Computed values

With rSCAN, we obtain for chalcopyrite AgInSe2 (I-42d) (+2.4% uniaxial strain along [001]) a volume per atom of 28.1 Å3/atom. Experiment gives unstrained AgInSe2 (I-42d) a volume of 27.27 Å³/atom (diffraction).

With DD-r2SCANH, we obtain for BaHfN2O8 (P-3) a calculated direct band gap of 7.503 eV.

Calculations on BaLuTe2Br (P4/mmm) with DFT-HSE06 yield a calculated direct band gap of 2.021 eV, a Voigt–Reuss–Hill shear modulus of 20.06 GPa, a polycrystalline Young's modulus (Hill) of 51.46 GPa, an elastic modulus C11 of 82.17 GPa, an elastic modulus C12 of 22.56 GPa and an elastic modulus C13 of 13.38 GPa.

Calculations on barium platinate (P6₃22, #182) with DFT-r2SCAN yield a heat of formation of -1.69 eV/atom.

With DFT-HSE06, we obtain for YCuGe (P-6m2) a DOS near E_F (about ±0.2 eV) of 0.416 states/eV per atom and an average electron speed at the Fermi level of 6.372 10⁵ m/s.

With DD-r2SCANH, we obtain for C3H6N10O3 (P1) (at 6 GPa) a calculated direct band gap of 3.367 eV.

Calculations on Cu₈In₂Sb (C2/m, #12) with SevenNet-0 (machine-learned potential) (remark: doubtful; without LO-TO splitting) yield an ω_max(Γ) of 313 cm^-1.

Calculations on H3Te2 (P1) with r2SCAN+D3(BJ) yield a direction-averaged hole mass m_h (harmonic mean) of 0.435 m0.

With revTPSS, we obtain for molybdenum diselenide (P6̄m2, #187) (at 1.5 GPa) an average electron effective mass of 0.60 m0. Experiment gives MoSe2 (1H monolayer, P63/mmc) an electron mass of 0.8 m_e (monolayer, temperature dependence of Shubnikov-de Haas oscillation amplitude).

With MS-PBEl, we obtain for Cd₃SbCl₃ (Pm, #6) a volume per atom of 36.1 Å3/atom.

Calculations on Sr₄CaZn (P4/mmm, #123) ((001)-plane biaxial strain: -1.2%) with DFT-PBEsol yield a DOS near E_F (about ±0.2 eV) of 1.113 states/eV per atom, a ΔE vs. the undeformed cell of 0.917 meV per atom and a mean in-plane stress σ_∥ (positive = tensile) of -0.338 GPa.

With DFT-PBEsol, we obtain for In₅PSb₄ (I4̄, #82) (at 3 GPa) (remark: doubtful: the gap is so narrow that the bands may be crossed or inverted) a calculated direct band gap of 0.092 eV.

With DFT-PBEsol, we obtain for Si (I4/mmm) a DOS near E_F (about ±0.2 eV) of 0.406 states/eV per atom.

With DFT-HSE06, we obtain for MnFe₃Co₂Pd₄ (Pmm2, #25) a DOS near E_F (about ±0.2 eV) of 0.392 states/eV per atom, a spin polarization near the Fermi level of -48.84 % and a maximum spin magnetic moment on a single atom of 3.937 μB.

Calculations on Hf5Bi4 (I4/m) (-0.8% biaxial strain in the (001) plane) with DFT-r2SCAN yield a volume per atom of 26.0 Å3/atom.

Calculations on HfZr₅GaSb₂ (Amm2, #38) (-3% biaxial strain in (001), no Poisson relaxation) with HISS+SOC yield a calculated electronic band gap of 0.00 eV.